{"formula": "NaCl-type KI", "xc": "RPBE", "static dielectric constant": 7.0, "lab value": "static permittivity 4.94 (at 1 MHz)"}
{"formula": "CsCdAuS2", "sg": "Cmme", "xc": "MS2", "lattice constant a [Å]": 6.589, "lattice constant b [Å]": 14.219, "lattice constant c [Å]": 6.020, "lab value": "a = 6.583, b = 14.055, c = 6.037 Å (diffraction, on the paper's own axes)"}
{"formula": "CaSiN2", "sg": "Pbca", "case": "on the r2SCAN structure", "xc": "DD-RSH-CAM", "computed least direct gap [eV]": 5.46, "lab value": "optical gap 4.16 eV (orthorhombic, approximate value, diffuse reflection spectrum)"}
{"formula": "C40 VSi2", "sg": "P6422", "xc": "HSE06+D3", "volume [Å³/atom]": 11.8, "lab value": "volume 12.82 Å³/atom (diffraction)"}